Simulation summary

Al2Ga2BP5 (space group R3m) by GGA-PBE → heat of formation -0.3 eV/atom
CsSnI2Br perovskite (space group P4/mmm), Pmmm order by GGA-PBEsol → energy relative to the P4/mmm ordering 0.003 meV/atom
Li2TeO3 (space group Cc), +1% biaxial strain in the (100) plane, other dimensions held by GGA-PBE → electron effective mass 0.93 m0
PtSe (space group P63/mmc) by SCAN (remark: doubtful) → average electron speed at the Fermi level 5.983 10⁵ m/s
ScMg3 (space group Pm-3m) by GGA-PBEsol → DOS within ~0.2 eV of E_F 0.902 states/eV per atom, average electron speed at the Fermi level 4.342 10⁵ m/s, arithmetic mean of the Voigt and Reuss shear moduli 17.36 GPa, isotropic Young's modulus in the Voigt–Reuss–Hill (VRH) scheme 46.17 GPa, elastic stiffness constant C11 48.91 GPa, elastic stiffness constant C12 43.30 GPa
NbNaO3 (space group R3m), +4.5% shear strain between [1-100] and [11-20] by HSE06@PBE → calculated bandgap 3.9 eV [measured: unstrained NbNaO3 (Pbcm): band gap = 3.4 eV (photoconductivity)]
Ir3PdGe4 (space group Pm), on the lattice of PdNi3Ge4 by GGA-PBE → avg. NN distance r_NN 2.439 Å, average of the 10 shortest interatomic distances from the Ir site 2.638 Å
B2NAs (space group P-4m2), +1% biaxial strain in the (110) plane, other dimensions held by rSCAN → calculated smallest valence-to-conduction band gap at the same k-point 0.156 eV
BaCsI3 (space group Pnma), -1.5% uniaxial strain along [001] by MACE-MPA-0+D3(BJ) (machine-learned potential) → strain energy 0.327 meV/atom, stress along the uniaxial loading direction (positive for tension) -0.149 GPa
TiO2-II (space group Pbcn), -1.5% uniaxial strain along [001], other dimensions held by GFN1-xTB (tight binding) → lowest Γ-point phonon frequency excluding acoustic modes (imaginary reported as negative) 145.2 1/cm
Ag (space group Fm-3m) by LDA → atomic volume 16 Å³ per atom [measured: volume = 17.06 Å³/atom (diffraction)]
Li2Mg (space group Fd-3m) by rVV10 → heat of formation 0.0 eV/atom